Formula & Symmetry & System & Theory & Remark & Result & observed \\
\hline
Sc2TaNbRu4 & P4/mmm & 1 + 1 superlattice & SCAN & - & electronic density of states near the Fermi level (within about 0.4 eV) 0.200 states/eV per atom & - \\
GaAlB4N6 & Pm & periodic 1/1 multilayer & MACE-MPA-0 (machine-learned potential) & - & atomic volume 7.6 Å³ per atom & - \\
CuAu-ordered silver indium disulfide & - & - & PBE+D3(BJ) & doubtful: it includes the strain energy of another functional's geometry & E_form -0.46 eV per atom & - \\
Si3Ge3Sn2 & Pc & periodic 2/2 multilayer & MACE-MPA-0 (machine-learned potential) & - & G_VRH 31.24 GPa; VRH-averaged elastic modulus E 80.59 GPa; Hill-averaged Poisson ratio 0.290; theoretical Vickers hardness (Hv, empirical model) 4.718 GPa; speed of sound (longitudinal, polycrystalline) 4.859 km/s; transverse acoustic velocity vT in polycrystalline form 2.644 km/s & - \\
gallium monophosphide (GaP) & - & - & PBEsol+D3(BJ) & - & directional harmonic mean hole mass ⟨1/mh*⟩⁻¹ 0.209 m_e & hole mass 0.67 m_e (300 K) \\
SnMgAg2Y2 & P3m1 & periodic 2/2 multilayer & GGA-PBE & - & E_form -0.38 eV per atom & - \\
In2SeS & - & two-dimensional crystal, bilayer, 0° twist, Se at the hollow site & HSE06@PBE & - & calculated electronic band gap 1.85 eV & - \\
Ni2CuFe & P2/m & - & GGA-PBE & - & E_form 0.04 eV per atom & - \\
LaYCF & P3m1 & 3 + 3 superlattice & WC & - & electronic density of states near the Fermi level (within about 0.4 eV) 0.352 states/eV per atom & - \\
CoRu2W & P-6m2 & - & revPBE & - & E_form 0.15 eV per atom & - \\
GaInCu2O4 & P-3m1 & periodic 1/1 multilayer & RPBE+D3 & doubtful: it includes the strain energy of another functional's geometry & E_form -1.14 eV per atom & - \\
PdPtGeSi & Pm & - & GGA-PBEsol & - & mean Pd–neighbor distance (10 nearest neighbors) 2.693 Å & - \\
double perovskite MoZnBa2O6 & - & - & LDA & - & E_form -2.72 eV per atom & - \\
BiLa2 & I4/mmm & - & GGA-PBEsol & - & atomic volume 32.7 Å³ per atom & - \\
InMnNi2 & Fm-3m & - & GGA-PBEsol & - & E_form -0.08 eV per atom & formation enthalpy -98 kJ/mol, or -0.254 eV per atom (give or take 0.021, by direct reaction calorimetry) \\
layered hexagonal aluminium nitride & P63/mmc & - & GGA-PBE & - & unit-cell parameter a 3.312 Å; unit cell dimension c 4.187 Å; D_calc 3.422 g/cc; mean NN distance 1.912 Å; mean Al–neighbor distance (5 nearest neighbors) 1.985 Å & AlN (phase not stated): density 3.26 g/cm³ (298 K, hexagonal) \\